Calculated properties

derived from AMSET without the carriers' screening of phonons (r2SCAN's bands fitted to HSE06's, with spin-orbit coupling), and from the phonons' Boltzmann equation (r2SCAN+D4) run on La2GeI2 [R-3m], temperature: 300 finished: n-type zT_max at 900 K with κ_lat extrapolated from 300 K = 1.13
DFT (r2SCAN) run on ReOs2Al3Ge2 [P4/mmm] finished: D_calc = 11.80 g cm⁻³, cohesive energy of the solid = 5.64 eV atom⁻¹, electronic density of states at the Fermi level N(EF) = 0.07 per eV per atom
r2SCAN, averaged at 300 K, over all directions run on Li5SbO5 [C2/m] finished: average hole effective mass = 4.20 m0
r2SCAN, from the optical spectrum run on Pd2CuZn2Ga [Pmc2_1] finished: Drude plasma frequency = 6.88 eV
derived from AMSET without the carriers' screening of phonons (r2SCAN's bands fitted to HSE06's, with spin-orbit coupling), and from the phonons' Boltzmann equation (r2SCAN) run on NaHgCdInTe4 [I-4], temperature: 600, bands: hse06, carriers: holes, doping: 19 finished: dimensionless figure of merit at 600 K, optimized over hole concentration, with the phonon thermal conductivity scaled from 300 K = 0.91
DFT (r2SCAN) run on Y2NiB10 [Pbam] finished: maximum zone-center phonon frequency without the nonanalytic correction = 1246 cm⁻¹, wavenumber of the softest optical phonon = 90 cm⁻¹, rms vibrational wavenumber = 633 cm⁻¹
DFT-PBEsol run on Hf2TiTc [Fm-3m] (remark: the magnetic order is undecided) finished: largest atomic magnetic moment = 0.91 μ_B, saturation magnetization = 0.00 T, abs((N_↑ − N_↓)/(N_↑ + N_↓)) at EF = 0.00 %, ferromagnetic stabilization energy relative to the lowest competing magnetic order = -1 meV per magnetic atom
Boltzmann equation in the hybrid HSE06 run on CuBeF4 [C2/c], temperature: 300 (remark: without scattering by spins) finished: average κL at room temperature (HSE06, BTE) = 3.14 W/m-K, smallest principal value of the lattice thermal conductivity tensor at room temperature (HSE06) = 1.26 W/m-K, HSE06 anisotropy ratio (max/min) of the lattice thermal conductivity at room temperature = 3.8
DFT-PBEsol run on Li15Mg9Pd11AgSn12 [P3m1] finished: enthalpy of formation = -0.59 eV atom⁻¹
r2SCAN+rVV10 run on In6SnS8 [Fm-3m] finished: G = 29 GPa, Young's modulus = 77 GPa
Boltzmann equation in r2SCAN run on ordered K0.875Na0.125Sn0.25Ge0.75 [Pa-3], temperature: 300 finished: r2SCAN average phonon linewidth-to-frequency ratio at room temperature = 16.2 %
r2SCANh, of the electrons alone, at long wavelengths run on cubic PbZrO3 [Pm-3m] finished: birefringence δ = 0.000, refractive index = 2.409 [measured: PbZrO3 (Pbam): refractive index 2.2 (at 589 nm, greatest principal value)]
r2SCAN+U run on CuCrO2 [P63/mmc], temperature: 300 (remark: without scattering by spins) finished: r2SCAN+U Boltzmann-transport lattice thermal conductivity κl along the highest-κ direction at room temperature = 78.24 W/m-K, average κL at room temperature without isotope scattering (r2SCAN+U, phonon BTE) = 69.54 W/m-K, κL along a at room temperature (BTE, r2SCAN+U) = 62.06 W/m-K, κ_lat,b (300 K, BTE, r²SCAN+U) = 62.06 W/m-K, phonon thermal conductivity in the c direction at room temperature from the BTE with r2SCAN+U force constants = 78.24 W/m-K [measured: CuCrO2 (R-3m): thermal conductivity 5.5 W/(m K) (polycrystal, 300 K)]
hybrid DFT (HSE06) run on KAsS2 [C2/c] finished: calculated E_gap = 2.88 eV
Boltzmann equation in PET-MAD, on a structure that the potential relaxed and DFT didn't run on ZnSi2Se [Pmn2_1], temperature: 300, grain: 20 finished: coherence (tunnelling) conductivity normalised to total κL at room temperature (BTE, MLIP force constants) = 2.31 %, four-phonon scattering fraction for heat-carrying phonons at room temperature (BTE, MLIP) = 8.6 %, thermal-conductivity-weighted median phonon mean free path at room temperature from the BTE with a machine-learning interatomic potential = 87.4 nm, phonon thermal conductivity along a at room temperature from the BTE with MLIP force constants = 16.08 W/m-K, phononic thermal conductivity κph parallel to the crystallographic b axis at room temperature from the BTE with a machine learning potential (MLP) = 8.20 W/m-K, κph ∥ c (300 K, BTE, ML potential) = 9.75 W/m-K
DFT (r2SCAN) run on Ba3PdSi5 [P-62m], spin-orbit: if heavy finished: line resistivity at 8 nm linewidth and 300 K (square cross-section, r2SCAN with any spin-orbit coupling correction) = 173.2 μΩ cm